Calculated properties

Compound & Space group & Method & Volume [Å³/atom] & experiment \\
\hline
CsLu$_{7}$S$_{11}$ & Cmce & rev-vdW-DF2 & 24.8 & volume = 25.13 Å³/atom (293 K, diffraction) \\
Pb3O4 & P42/mbc & r²SCAN & 18.8 & volume = 18.20 Å³/atom (293 K, diffraction) \\
CsDyCdSe$_{3}$ & Cmcm & LDA & 28.9 & volume = 31.00 Å³/atom (153 K, diffraction) \\
α-TiPd & - & AM05 & 15.1 & TiPd (Pm-3m): volume = 16.08 Å³/atom (diffraction) \\
Sr$_{3}$Cu$_{2}$Sc$_{2}$O$_{5}$S$_{2}$ & I4/mmm & LDA & 14.4 & volume = 15.42 Å³/atom (diffraction) \\
B1 GdAs & - & vdW-DF2 & 27.8 & volume = 25.08 Å³/atom (diffraction) \\
face-centered cubic Pd & - & RPBE & 15.8 & volume = 14.75 Å³/atom (diffraction) \\
paraelectric SbSI & - & PBEsol & 29.0 & volume = 29.73 Å³/atom (diffraction) \\
In$_{6}$S$_{7}$ & P2$_{1}$/m & PBE0 & 23.5 & volume = 22.86 Å³/atom (diffraction) \\
ScCl$_{3}$ & R-3 & HSE06+D3 & 25.1 & volume = 26.11 Å³/atom (293 K, diffraction) \\
monoclinic NiP$_{2}$ & C2/c & r2SCANh & 14.6 & volume = 14.59 Å³/atom (diffraction) \\
In$_{4}$Te$_{3}$ & Pnnm & optB86b-vdW & 32.3 & volume = 31.62 Å³/atom (diffraction) \\